Calculated properties

HSE06 gives ScKO₂ (No. 166) an electronic permittivity of 3.39, a lowest optical vibration at Γ of 125 cm⁻¹ and a highest vibration at Γ, with the longitudinal shift of 624 cm⁻¹.
r2SCAN predicts that Li2CuH2 (I4/mmm) has a net moment of 0.00 μB/atom.
PBEsol, at 300 K with vibrations gives Rh₃RuAs₁₂ (No. 148) a volume at 300 K with vibrations by PBEsol of 19.02 Å³ per atom.
r2SCAN predicts that PdLi₂Si (No. 216) has a phonon-limited resistivity at 300 K of 9.3 μΩ cm.
rev-vdW-DF2 gives OsHfSi (No. 189) a volume of 15.7 Å³/atom.
HSE06 with spin-orbit coupling gives Ca₅Ge₅H₂Br₁₄ (No. 156) an excess of the least direct gap over the band gap by HSE06 with spin-orbit coupling of 0.00 eV and a narrowing of HSE06's band gap by spin-orbit coupling of 0.12 eV.
r²SCAN+rVV10 gives Ag₃TeS₃I (No. 160) a density of 5.37 g/cm³, an energy above competing phases of 21 meV/atom and a cohesive energy of 2.95 eV/atom.
PBEsol predicts that SnRuPa (No. 62) has a net moment of 0.00 μB/atom.
r2SCAN predicts that ReMo₃ (No. 225) has a logarithmic mean energy of the phonons that couple in r2SCAN of 18.8 meV, a London penetration depth without defects in r2SCAN of 32 nm, a coherence length without defects in r2SCAN of 34 nm, a spread of the superconducting gap over the Fermi surface in r2SCAN of 40 % and a product of λ and the phonons' mean square energy in r2SCAN of 411 meV².
HSE06 predicts that CaSrSi₂N₄ (No. 82) has a computed band gap of 5.00 eV.
r2SCAN gives Eu₂BaSiO₅ (No. 140) a volume of 14.7 Å³/atom.
In the lab, BaMgF4 (Cmc21) shows an optical gap of 9.5 eV (absorption onset from transmission and excitation spectra). HSE06 gives BaMgF4 (Cmc21) a computed band gap of 9.45 eV.